| formula | symmetry | functional | average volume per atom [Å3/atom] | expt. |
|---|---|---|---|---|
| molybdic oxide-II | - | r²SCAN+D4 | 12.6 | MoO3 (Pnma): volume = 12.69 Å³/atom (diffraction) |
| K₃TmO₃ | C2/m | HSE06 | 21.4 | - |